ZrGeO4 (I41/a) was studied in HSE06, where its cell volume per atom equals 10.4 Å^3/atom. As measured, it has a volume of 10.41 Å³/atom (diffraction).
Within LDA, C6H5N3OTe (P21) (at 6 GPa) is found to have a calculated direct band gap of 1.589 eV.
Within PET-OMAD-S+D3(BJ) (machine-learned potential), trigonal La₂GeBr₂ (P3̄m1) (remark: doubtful: it relaxed to a cell whose proportions differ from the given one's by over 8%) is found to have a formation energy of -1.53 eV atom⁻¹.
cubic BaNbO₃ (external pressure of 12 GPa) was studied in HSE06, where its density of states within about 0.2 eV of the Fermi energy equals 0.164 states/eV per atom.
Within MVS, hexagonal CrIr₃ (P6₃/mmc) (uniaxial [0001] strain of +0.75%) is found to have a magnetization M of 0.29 μB per atom.
Within r2SCAN, tetragonal AgCu₂PS₄ (I4̄2m) is found to have a bulk modulus B0 of 78 GPa.
monoclinic HgZn₄SeTe₄ (Cm) was studied in Stillinger-Weber (force field), where its cell volume per atom equals 28.1 Å^3/atom.
triclinic BeZnSiGeAs₄ (P1) was studied in LDA (remark: doubtful: it includes the strain energy of another functional's geometry), where its total-energy difference E − E(ordered I4̄) equals -1.615 meV/atom.
Within PET-OMat-S (machine-learned potential), orthorhombic BaMg₂LaFe (Imma) (atomic ordering with Imma symmetry) is found to have a bulk modulus B0 of 33 GPa.
Within HSE12s, hexagonal TiZnSn (P6₃/mmc) is found to have a magnetization M of 0.50 μB per atom.
trigonal Fe₃Co₄Ga₂ (P3̄m1) was studied in HISS, where its calculated electronic band gap equals 0.00 eV.
Within r2SCAN, triclinic Cu₂CdSnSeS₃ (P1) (same cell size and shape as Cu₂CdGeSeS₃) is found to have a mean NN distance of 2.312 angstrom and an average distance from the Sn site to its 4 nearest neighbors of 2.446 angstrom.
LiNbO3-type ZnSnO₃ ((112̄0)-plane biaxial strain: +0.75%) was studied in rigid-ion Morse (force field), where its cell volume per atom equals 11.1 Å^3/atom.
Within vdW-DF, monoclinic AlB₂N₃ (C2/m) (external pressure of 1.5 GPa) (remark: doubtful) is found to have a harmonic mean of the directional hole effective masses of 1.076 mₑ.
PbHg2Te3 (P-3m1) was studied in r2SCAN, where its mass per unit volume equals 9.071 g cm⁻³, its mean NN distance equals 3.093 angstrom, its lattice parameter along the a axis equals 4.414 angstrom, its cell parameter along the c axis equals 10.75 angstrom and its average distance from the Pb site to its 6 nearest neighbors equals 3.200 angstrom.
Within PBEsol, tetragonal WP (I4₁md) is found to have a bulk modulus B0 of 262 GPa.
trigonal MgHgS₂ (P3m1) (external pressure of 2 GPa) was studied in r2SCAN, where its harmonic mean of the directional hole effective masses equals 0.406 mₑ.
Within AM05, trigonal PbZn₅Se₂Te₄ (P3m1) (remark: doubtful: it includes the strain energy of another functional's geometry) is found to have a formation energy of -0.39 eV atom⁻¹.
Within HSE06, orthorhombic Mg₂TiO₄ (Imma) ((010)-plane biaxial strain: -2.4%) is found to have a cell volume per atom of 10.3 Å^3/atom.
Within MACE-MPA-0 (machine-learned potential), rhombohedral Sr₃B₂O₆ (R3̄c) is found to have a formation energy of -3.02 eV atom⁻¹.
CsCl-type InLa (same cell size and shape as MgLa) was studied in r2SCAN, where its bulk modulus B0 equals 49 GPa.
orthorhombic Rb₂Li₂ZrTe₄ (C222) was studied in PBEsol, where its lowest optical phonon frequency at Γ (imaginary shown as negative) equals 30.56 1/cm.
tetragonal Ti₈W (I4/mmm) was studied in rev-vdW-DF2, where its calculated electronic band gap equals 0.00 eV.
rhombohedral Cd₆Co (R3̄) was studied in LDA, where its cell volume per atom equals 17.8 Å^3/atom.
Within HSE06, tetragonal Ba₃Lu₂Se₆ (I4/mmm) is found to have a calculated direct band gap of 1.996 eV.
orthorhombic BaCaHgAs₂ (Cmc2₁) was studied in LAK (remark: doubtful: it includes the strain energy of another functional's geometry), where its formation energy equals -0.88 eV atom⁻¹.
monoclinic VFePdNi (P2/m) (same cell size and shape as MnFePdNi) was studied in PBEsol, where its calculated electronic band gap equals 0.00 eV.
Within PBEsol+D3, cubic BaCa₃O₄ (Pm3̄m) (same cell size and shape as SrCa₃O₄) is found to have a calculated electronic band gap of 1.55 eV.
Within PET-OMat-S (machine-learned potential), monoclinic RbKGe₂H₆ (Pm) is found to have a formation energy of -0.15 eV atom⁻¹.
Within r2SCAN, monoclinic Ag₂Cu₃CoSn₂ (Pm) (external pressure of 2 GPa) is found to have a density of states within about 0.2 eV of the Fermi energy of 0.477 states/eV per atom.
hexagonal FeGe (P6/mmm) (uniaxial [0001] strain of +3%) was studied in MACE-MPA-0 (machine-learned potential), where its cell volume per atom equals 14.5 Å^3/atom. Experimentally, unstrained FeGe (P213) has a volume of 12.89 Å³/atom (diffraction).
monoclinic Co₂Pd₃Pt₄ (C2/m) was studied in PBEsol, where its mass per unit volume equals 16.07 g cm⁻³, its mean NN distance equals 2.623 angstrom, its lattice parameter along the a axis equals 11.42 angstrom, its length of lattice vector b equals 3.827 angstrom, its cell parameter along the c axis equals 6.065 angstrom and its lattice angle β of the conventional cell equals 108.3 °.